First-principles data

1. cubic InCu$_{4}$La [F$\bar{4}$3m, no. 216]: WC average volume per atom 16 Å³ per atom
2. HfTaNbCu [F-43m]: PBEsol average volume per atom 17 Å³ per atom
3. tetragonal In$_{2}$CuAuTe$_{4}$ [I$\bar{4}$2m, no. 121]: WC average volume per atom 31 Å³ per atom
4. tetragonal Pd$_{4}$Nb [I4/m, no. 87]: r²SCAN-L average volume per atom 16 Å³ per atom
5. Heusler FeCo2Ge [Fm-3m]: PBEsol average volume per atom 11 Å³ per atom
6. Ni2BiPTe2 [Pm]: LDA average volume per atom 20 Å³ per atom
7. ZrRhPdAg [Pmmm]: HSE06 average volume per atom 16 Å³ per atom
8. rhombohedral LuCsSTe [R3m, no. 160]: PET-OMat-S (machine-learned potential) average volume per atom 33 Å³ per atom
9. monoclinic ZnMg$_{3}$Se$_{3}$Te [Cm, no. 8]: PBEsol+D3 average volume per atom 27 Å³ per atom
10. triclinic GaLuZnSe$_{2}$STe [P1, no. 1]: optB88-vdW average volume per atom 27 Å³ per atom
11. zinc-blende MgTe: PET-OMAD-S (machine-learned potential) average volume per atom 33 Å³ per atom [experimental value: MgTe (P63mc): volume = 33.00 Å³/atom (diffraction)]
12. orthorhombic Au$_{2}$TeS [Cmc2$_{1}$, no. 36]: PET-OMAD-S (machine-learned potential) average volume per atom 24 Å³ per atom